LiSc2Ga2 (P4/mbm), +1.2% biaxial strain in the (100) plane
functional: WC
density of states within about 0.2 eV of the Fermi energy: 0.757 states/eV per atom

manganese (Mn) (Im-3m, #229)
functional: PBE
density of states within about 0.2 eV of the Fermi energy: 2.182 states/eV per atom
average Fermi velocity: 3.164 10⁵ m/s

CaZn2Ga2 (P4/nmm, #129), constrained to the BaZn2Ga2 lattice
functional: PBE
density of states within about 0.2 eV of the Fermi energy: 0.395 states/eV per atom

PbZnSTe (P4/mmm, #123), at p = 1.5 GPa
functional: optB88-vdW
density of states within about 0.2 eV of the Fermi energy: 0.352 states/eV per atom
average Fermi velocity: 5.429 10⁵ m/s

HfTiN2 (P4/mmm)
functional: LDA
density of states within about 0.2 eV of the Fermi energy: 0.396 states/eV per atom
average Fermi velocity: 7.575 10⁵ m/s

murashkoite (iron monophosphide)
functional: rev-vdW-DF2
remark: not the ground state
density of states within about 0.2 eV of the Fermi energy: 0.460 states/eV per atom
spin polarisation near the Fermi level: -40.32 %
maximum site-projected spin moment: 0.376 μB
lab value: ordered moment = 0.37 μB (for Fe, 4.2 K, Fe II site)

LuYAg6 (R-3m, #166)
functional: r²SCAN
density of states within about 0.2 eV of the Fermi energy: 0.531 states/eV per atom

NiAs-type CrSb (P63/mmc), spins ferromagnetic
functional: PW91
density of states within about 0.2 eV of the Fermi energy: 0.516 states/eV per atom
average Fermi velocity: 4.863 10⁵ m/s
spin polarisation near the Fermi level: 29.92 %
maximum site-projected spin moment: 3.160 μB
lab value: CrSb (P63/mmc): ordered moment = 2.7 μB (for Cr, 298 K, neutron diffraction)

ordered W0.8Mo0.2 (C2/m, #12), under biaxial strain of +1.6% in the (100) plane
functional: PBE
density of states within about 0.2 eV of the Fermi energy: 0.494 states/eV per atom
strain energy per atom: 13.12 meV atom⁻¹
⟨σ∥⟩ (tension positive): 8.006 GPa

Ta2NbC3 (Immm), +3.6% shear strain between [100] and [010]
functional: PBE
density of states within about 0.2 eV of the Fermi energy: 0.322 states/eV per atom
strain energy per atom: 7.684 meV atom⁻¹
shear component of the stress tensor: 6.182 GPa

Ti3CoPd2Ge3 (Amm2, #38), -2% [001] uniaxial strain
functional: PBE
density of states within about 0.2 eV of the Fermi energy: 0.779 states/eV per atom
strain energy per atom: 2.880 meV atom⁻¹
uniaxial stress σ (positive in tension): -2.990 GPa

HfSi2C3 (P3m1, #156), constrained to the GeSi2C3 lattice
functional: PBE
remark: doubtful
density of states within about 0.2 eV of the Fermi energy: 0.116 states/eV per atom

Ti5CN4 (C2/m, #12), under biaxial strain of -2% in the (001) plane
functional: PBEsol
density of states within about 0.2 eV of the Fermi energy: 0.343 states/eV per atom
strain energy per atom: 16.39 meV atom⁻¹
⟨σ∥⟩ (tension positive): -14.28 GPa

VRuSi (F-43m, #216)
functional: PBEsol
density of states within about 0.2 eV of the Fermi energy: 1.528 states/eV per atom
average Fermi velocity: 2.246 10⁵ m/s

FeCoNi (P3m1, #156), shear strain of +1.2% between the [0001] and [1-100] directions
functional: r²SCAN
density of states within about 0.2 eV of the Fermi energy: 0.942 states/eV per atom
average Fermi velocity: 3.107 10⁵ m/s
spin polarisation near the Fermi level: -71.32 %
maximum site-projected spin moment: 2.890 μB

Ti3Co3GeSi2 (P-62m, #189), under biaxial strain of -1.6% in the (0001) plane
functional: PW91
density of states within about 0.2 eV of the Fermi energy: 0.711 states/eV per atom

Li3Zn2 (R-3m, #166)
functional: r²SCAN
density of states within about 0.2 eV of the Fermi energy: 0.315 states/eV per atom

Nb2CO2, 2D form
functional: PBEsol
density of states within about 0.2 eV of the Fermi energy: 0.198 states/eV per atom

NbSi4C3Ge2 (P3m1, #156)
functional: PBE
density of states within about 0.2 eV of the Fermi energy: 0.381 states/eV per atom

TiW2B6 (R-3m, #166)
functional: r²SCAN
density of states within about 0.2 eV of the Fermi energy: 0.382 states/eV per atom

La3Si2 (P4/mbm, #127), at p = 1 GPa
functional: RPBE
density of states within about 0.2 eV of the Fermi energy: 1.135 states/eV per atom

W (Im-3m)
functional: PBE
density of states within about 0.2 eV of the Fermi energy: 0.452 states/eV per atom
average Fermi velocity: 8.114 10⁵ m/s
shear modulus (VRH average): 147.4 GPa
Hill-averaged Young's modulus: 380.6 GPa
elastic modulus C11: 512.8 GPa
elastic modulus C12: 199.7 GPa
lab value: shear modulus = 151.4 GPa (single crystal), Young's modulus = 400 GPa (wire), C11 = 523.3 GPa (single crystal, 298 K), C12 = 204.4 GPa (single crystal, 300 K)

face-centered cubic ruthenium
functional: PBE
density of states within about 0.2 eV of the Fermi energy: 1.115 states/eV per atom
average Fermi velocity: 6.658 10⁵ m/s
shear modulus (VRH average): 183.2 GPa
Hill-averaged Young's modulus: 457.8 GPa
elastic modulus C11: 468.0 GPa
elastic modulus C12: 222.3 GPa
lab value: Ru (P63/mmc): shear modulus = 172.6 GPa, Young's modulus = 414 GPa (annealed)

TiPd2Zn (Fm-3m)
functional: MS2
density of states within about 0.2 eV of the Fermi energy: 0.677 states/eV per atom
average Fermi velocity: 4.131 10⁵ m/s

SiGe (P63/mmc)
functional: SCAN
density of states within about 0.2 eV of the Fermi energy: 0.329 states/eV per atom
average Fermi velocity: 12.17 10⁵ m/s
energy relative to zinc blende: 411.7 meV atom⁻¹

ScCu2 (I4/mmm, #139), under biaxial strain of -0.8% in the (001) plane
functional: PBE
density of states within about 0.2 eV of the Fermi energy: 0.403 states/eV per atom
average Fermi velocity: 4.911 10⁵ m/s
strain energy per atom: 0.902 meV atom⁻¹
⟨σ∥⟩ (tension positive): -1.171 GPa

HfTi3NbN5 (I4mm, #107)
functional: r²SCAN
density of states within about 0.2 eV of the Fermi energy: 0.361 states/eV per atom

TaWMoN3 (R3, #146)
functional: r²SCAN
density of states within about 0.2 eV of the Fermi energy: 0.468 states/eV per atom

silicon-II
functional: PBE
density of states within about 0.2 eV of the Fermi energy: 0.357 states/eV per atom
average Fermi velocity: 12.47 10⁵ m/s

Ag2TlSe2 (I4/mmm, #139)
functional: r²SCAN
density of states within about 0.2 eV of the Fermi energy: 0.693 states/eV per atom

ordered Hf0.5Zr0.5 (R-3m, #166)
functional: PBE
density of states within about 0.2 eV of the Fermi energy: 1.437 states/eV per atom
average Fermi velocity: 4.710 10⁵ m/s

Cd3Al2Ge3C2 (P-6m2), at 3 GPa
functional: r2SCAN+D3(BJ)
density of states within about 0.2 eV of the Fermi energy: 0.396 states/eV per atom